{"compound": "OsRuB4", "space_group": "Pmm2", "system": "+1% biaxial strain in the (001) plane", "method": "DFT-PBEsol", "atomic volume [Å^3/atom]": 9}
{"compound": "TiMoN2", "space_group": "P-3m1", "method": "RPBE", "atomic volume [Å^3/atom]": 10}
{"compound": "BaCaRuO4", "space_group": "I4mm", "method": "DFT-PBEsol", "atomic volume [Å^3/atom]": 14}
{"compound": "TaNbC2", "space_group": "P-6m2", "method": "DFT (LDA)", "atomic volume [Å^3/atom]": 11}
{"compound": "B2 ruthenium monoaluminide", "space_group": "Pm-3m", "method": "WC", "atomic volume [Å^3/atom]": 13, "lab value": "volume = 13.39 Å³/atom (diffraction)"}
{"compound": "Fe2ZnB2", "space_group": "Cmmm", "method": "DFT-PBE", "atomic volume [Å^3/atom]": 9}
{"compound": "ZnInAlO4", "space_group": "Imma", "method": "DFT-r2SCAN", "atomic volume [Å^3/atom]": 11}
{"compound": "MgPbZrHfO6", "space_group": "I-4", "method": "DFT-PBEsol", "atomic volume [Å^3/atom]": 13}
{"compound": "Cu3Sb2", "space_group": "Pn-3m", "method": "DFT-PBEsol", "atomic volume [Å^3/atom]": 20}
{"compound": "IrPt2PdSi4", "space_group": "Pm", "system": "-1% uniaxial strain along [010]", "method": "PET-OMAD-S (machine-learned potential)", "atomic volume [Å^3/atom]": 15}
{"compound": "LiCuBi2S6", "space_group": "R3", "system": "(0001) biaxial strain, ε = -1.2%", "method": "DFT-PBEsol", "atomic volume [Å^3/atom]": 21}
{"compound": "PbSiCl6", "space_group": "C2", "method": "MACE-MPA-0+D3(BJ) (machine-learned potential)", "atomic volume [Å^3/atom]": 29}